Calculated properties

Task: estimate the PET-OMAD-S (machine-learned potential) result for the (110) surface of CuHfSc2 (P4/mmm, No. 123) (thickness t = 4.4 Å).
Answer: surface formation energy 1.2 J m⁻²

Task: estimate the DFT (LDA) result for V3CrPt4 (I4/mmm).
Answer: net magnetization 0.1 μB/atom

Q: What does DFT-r2SCAN give for Hf3Zn2 (P4/mmm, No. 123)?
A: The V/N is 19 Å^3/atom.

Task: estimate the vdW-DF3-opt1 result for the (010) surface of NbPSc (Pnma, No. 62) (thickness t = 7.1 Å).
Answer: electron work function 3.8 eV

Task: estimate the DFT-r2SCAN result for Rb2TeAt6 (I4/m).
Answer: V/N 48 Å^3/atom

Q: What does DFT-r2SCAN give for N4NbZr3 (R-3m, No. 166)?
A: The mean density of states in a window of roughly ±0.2 eV centred on EF is 0.365 states/eV per atom.

Q: What does r2SCAN+rVV10 give for As substituting for S (site 2 of 2) in Cu2B2S3Se (C2) (1 in 12)?
A: The total spin magnetic moment of the cell is 1 μ_B and the highest spin moment of any atom is 0.144 μ_B.

Q: What does DFT-HSE06 give for BaF8Sr2Zn (P2/m, No. 10)?
A: The theoretical largest spacing between adjacent energy levels near the Fermi level is 7.474 eV and the theoretical energy gap between occupied and unoccupied states is 7.474 eV.

Task: estimate the r2SCAN+D3(BJ) result for a neutral Sb interstitial in In5P4Sb (Cm) (30-atom cell, from the pure elements).
Answer: defect formation enthalpy ΔHf 3.6 eV

Q: What does DFT-r2SCAN give for Rh8W (I4/mmm, No. 139)?
A: The mean density of states in a window of roughly ±0.2 eV centred on EF is 0.919 states/eV per atom.

Task: estimate the r2SCAN+SOC result for Sc substituting for Y in YB4 (P4/mbm) (1 in 8).
Answer: mean density of states in a window of roughly ±0.4 eV centred on EF 0.114 states/eV per atom

Q: What does DFT-r2SCAN give for the (101) surface of Ge2NbRu3 (P4/mmm, No. 123) (thickness t = 5.7 Å)?
A: The surface formation energy is 2.0 J m⁻².

Task: estimate the DFT-HSE06 result for EuGePt (P213, No. 198).
Answer: net magnetization 2.3 μB/atom

Q: What does DFT-HSE06 give for CsVMo2O8 (P-3)?
A: The theoretical energy gap between occupied and unoccupied states is 1.854 eV and the highest spin moment of any atom is 1.790 μ_B.

Task: estimate the DFT-r2SCAN result for a neutral Cl vacancy in CaH12O6Cl2 (P321) (42-atom cell).
Answer: avg. 1NN radial relaxation around the defect (+ outward, − inward) -0.033 Å and maximum displacement of a host atom from its unrelaxed position 0.125 Å

Q: What does DFT-r2SCAN give for NiRh2S4 (Fd-3m, No. 227)?
A: The calculated density is 5.781 g cm⁻³, the average nearest-neighbor distance ⟨dNN⟩ is 2.231 Å, the lattice parameter a is 9.664 Å and the average distance from Ni to its 4 nearest neighbors is 2.176 Å.
When it is measured, a = 9.71 Å (cubic spinel, ceramic, X-ray diffraction).

Q: What does DFT-PBEsol give for a neutral Ni vacancy in Al2Cu2Hf2NiRh (P-4m2, No. 115) (32-atom simulation cell, with respect to the elemental phases)?
A: The defect formation enthalpy ΔHf is 1.8 eV.

Q: What does DFT-r2SCAN give for CdTe2Zn (Pmc21, No. 26)?
A: The theoretical smallest direct gap is 1.399 eV.

Q: What does PET-OMat-S (machine-learned potential) give for SrZnBiSb (I4/mmm)?
A: The wavenumber of the lowest-lying optical phonon at the Brillouin zone centre (negative if imaginary) is -62.99 cm⁻¹.

Q: What does DFT-PBEsol give for L21 InPd2Sc?
A: The theoretical band gap is 0.0 eV.

Task: estimate the DFT-HSE06 result for the (001) surface of As2La3P (Immm, No. 71) (thickness t = 12.9 Å) (remark: doubtful: this k-mesh is coarse for a metal).
Answer: valence band maximum below the vacuum level 3.6 eV

Task: estimate the DFT-PBEsol result for Fe3RuTi4 (P4/mmm, No. 123) (remark: without LO-TO splitting).
Answer: highest Γ-point phonon frequency 387 cm⁻¹

Task: estimate the HISS result for the (010) surface of Rb2Li2PbO4 (C2/m) (3.4 Å film).
Answer: electron affinity 1.6 eV

Q: What does DFT-r2SCAN give for a Be-on-Sn substitution in columbite-type O2Sn (1 out of 8)?
A: The total spin magnetic moment of the cell is 2 μ_B and the highest spin moment of any atom is 0.697 μ_B.

Q: What does DFT-HSE06 give for a sheet of GeAs2?
A: The lattice parameter a is 3.707 Å, the unit-cell edge length b is 10.72 Å and the thickness between the outermost atoms is 5.982 Å.

Task: estimate the PBEsol+DMFT result for Cu substituting for Mg (site 2 of 3) in Mg5Zn3O8 (R-3m) (20% Cu).
Answer: largest local d moment surviving at long times in the paramagnet 0.903 μ_B and maximum equal-time d-shell moment 0.957 μ_B

Task: estimate the TM result for the (100) surface of BaRu2BP (I4mm) (8.0 Å film).
Answer: mean density of states in a window of roughly ±0.2 eV centred on EF 0.484 states/eV per atom

Task: estimate the SevenNet-l3i5 (machine-learned potential) result for O7RhY3 (C2221, No. 20).
Answer: ΘD (elastic) 429.1 K

Task: estimate the rVV10 result for S substituting for Se (site 2 of 4) in Hf2ZrSnSe8 (P2/m) (1 in 16).
Answer: lattice parameter a 6.684 Å, unit-cell edge length b 3.818 Å, lattice parameter c 12.32 Å, ⟨dNN⟩ (dopant site, 3-fold coordination) 2.653 Å and atomic volume change ΔΩ/Ω0 -0.463 %

Task: estimate the DFT-PBEsol result for a Ge-on-Al substitution (3-fold site) in Al3C3Y (P63/mmc, No. 194) (1 out of 24).
Answer: energy of substitution 1.5 eV

Task: estimate the DFT-r2SCAN result for neutral antisite Cu on the Si sublattice (4-fold site) in Ca2CuPt4Si3 (P-4m2, No. 115) (cell size N_atoms = 30).
Answer: mean density of states in a window of roughly ±0.4 eV centred on EF 0.453 states/eV per atom

Q: What does DFT-PBEsol give for a neutral P vacancy (next to 1 Hf and 8 Ti) in HfP2Ti3 (I4mm, No. 107) (cell size N_atoms = 30)?
A: The mean density of states in a window of roughly ±0.4 eV centred on EF is 0.692 states/eV per atom.